First-principles data

In4Al4PNAs6 (I-42m, No. 121)
functional: DFT-r2SCAN
orientationally averaged effective hole mass (harmonic average): 0.185 mₑ
mixing enthalpy with respect to P-4m2 In2Al2PAs3 and P-4m2 In2Al2NAs3: -5.961 meV per atom

BaSr2Cu (R3m, No. 160), neutral strontium-on-barium antisite, 28-site supercell, all Δμ = 0 relative to the elemental phases
functional: DFT-r2SCAN
E_form: 0.0 eV

MgAg2Cu, (110) thin film, approx. thickness 11 Å, Cd instead of the outermost Ag
functional: BEEF-vdW
calculated VBM–CBM gap: 0.0 eV

hexagonal PdTe, (11-20)-oriented surface, film 12.5 angstroms in thickness
functional: DFT-r2SCAN
vacuum work function: 4.8 eV

NaCl-type ThN, (001)-oriented surface, film 15.4 angstroms in thickness
functional: HISS
near-Fermi-level density of states (DOS, window half-width ≈ 0.2 eV): 0.351 states/eV per atom

Sc4IrCo2 (R-3m, No. 166), aluminum-for-cobalt substitution, site fraction 1/8
functional: DFT-HSE06
near-Fermi-level density of states (DOS, window half-width ≈ 0.4 eV): 0.464 states/eV per atom

Zr3NiSi3 (C2/m), Ge substituting for Si (next to 1 Ni, 1 Si and 7 Zr), 16.7% Ge
functional: DFT (LDA)
near-Fermi-level density of states (DOS, window half-width ≈ 0.4 eV): 0.486 states/eV per atom

LaAu2ZnGa (I-4m2, No. 119), (100)-oriented surface, film 4.3 angstroms in thickness
functional: DFT-r2SCAN
γ_surf: 1.1 J/m^2

Rb2TeO4 (I4/mmm, No. 139), neutral argon interstitial, 35-site supercell, all Δμ = 0 relative to the elemental phases
functional: DFT (LDA)
remark: doubtful: it includes the strain energy of another functional's geometry
E_form: 2.4 eV

CrPt5 (P4/mmm), (101) surface, 10.6 Å film
functional: DFT-r2SCAN
vacuum work function: 5.1 eV

SrZnGa2 (Cmcm)
functional: r2SCAN+SOC
remark: doubtful: it includes the strain energy of another functional's geometry
formation energy per atom: -0.4 eV atom⁻¹

Cs2MgCl4 (I4/mmm, No. 139)
functional: TPSS
remark: doubtful: it includes the strain energy of another functional's geometry
formation energy per atom: -2.0 eV atom⁻¹

Cu2ZnSnSe4 (Fmm2, No. 42)
functional: DFT-r2SCAN
atomic volume: 23 Å^3/atom
lab value: Cu2ZnSnSe4 (I-42m): volume = 22.93 Å³/atom (diffraction)

β-Nb2C, cadmium-for-niobium substitution, site fraction 1/18
functional: SCAN+rVV10
remark: doubtful: it includes the strain energy of another functional's geometry
substitution energy E_sub: 3.5 eV

ordered W0.75Mo0.25S0.5Se1.5 (P-6m2, No. 187), neutral molybdenum self-interstitial, 36 atoms/cell
functional: rVV10
remark: doubtful
M_tot per cell: 0.292 Bohr magnetons
maximum atom-resolved spin moment: 0.076 Bohr magnetons

Co2Ag (P-3m1, No. 164), (10-10)-oriented surface, film 4.5 angstroms in thickness
functional: HISS
calculated VBM–CBM gap: 0.0 eV

anticotunnite Mg2Si, (010)-oriented surface, film 4.2 angstroms in thickness
functional: PET-OMat-S (machine-learned potential)
γ_surf: 0.7 J/m^2

UCu2P2 (P-3m1, No. 164), (11-20)-oriented surface, film 5.8 angstroms in thickness
functional: PBEsol+SOC
vacuum work function: 3.8 eV

Cd2Zn3O5 (Imm2), Ag substituting for Cd, 1 in 6
functional: DFT-HSE06
remark: doubtful: it includes the strain energy of another functional's geometry
substitution energy E_sub: 3.2 eV

La2Cu3Al (P63/mmc), neutral Cu vacancy, 36-atom cell, from the pure elements
functional: DFT-PBEsol
E_form: 1.1 eV

BaAsF (Cmcm, No. 63)
functional: DFT-r2SCAN
formation energy per atom: -2.6 eV atom⁻¹

LiBeN (P21/c, No. 14)
functional: N12
atomic volume: 8 Å^3/atom
lab value: volume = 8.58 Å³/atom (diffraction)

V6Cr5Al (Immm, No. 71)
functional: SevenNet-l3i5 (machine-learned potential)
formation energy per atom: -0.1 eV atom⁻¹

Sc4O (C2/c, No. 15)
functional: DFT-HSE06
near-Fermi-level density of states (DOS, window half-width ≈ 0.4 eV): 1.063 states/eV per atom

monoclinic Ag2CO3, selenium-for-carbon substitution, dopant: Se, 25%
functional: DFT (LDA)
calculated maximum bandgap in the neighbourhood of the Fermi energy: 0.707 eV
calculated energy of the lowest unoccupied state relative to the highest occupied state: 0.707 eV
lab value: undoped Ag2CO3 (monoclinic, P21/m): band gap = 2.36 eV (powder, UV-vis diffuse reflectance)

BiSeI (Pnma, No. 62), (010)-oriented surface, film 8.5 angstroms in thickness
functional: DFT (LDA)
calculated Eg (direct): 1.790 eV
lab value: BiSeI (Pnma): smallest direct gap = 1.39 eV (film, room-temperature photoluminescence peak)

RuAsSe (P21)
functional: DFT-PBEsol
average electron effective mass: 0.66 mₑ

Hf2WTiO8 (Immm, No. 71), (001)-oriented surface, film 10.1 angstroms in thickness
functional: DFT-PBEsol
calculated VBM–CBM gap: 0.0 eV

NiSn4 (P4/nbm, No. 125)
functional: PBEsol+DMFT
largest local d moment surviving at long times in the paramagnet: 0.039 Bohr magnetons
max. d-shell μ_inst: 0.956 Bohr magnetons

Sc2TiVO6 (R3, No. 146), hafnium-for-scandium substitution (site 2 of 2), dopant: Hf, 25%
functional: DFT-r2SCAN
remark: not the ground state
lattice parameter a: 5.230 Å
cell length c: 14.14 Å
mean dopant–neighbour distance over the 6 closest atoms: 2.102 Å
relative change in volume per atom: 1.863 %

KNbO3 (Amm2, No. 38), gallium-for-niobium substitution, site fraction 1/6
functional: optPBE-vdW
M_tot per cell: 1.948 Bohr magnetons
maximum atom-resolved spin moment: 0.166 Bohr magnetons

Sr5BiAs2 (I4/mcm, No. 140), neutral arsenic monovacancy, 32-site supercell, all Δμ = 0 relative to the elemental phases
functional: DFT-r2SCAN
E_form: 3.8 eV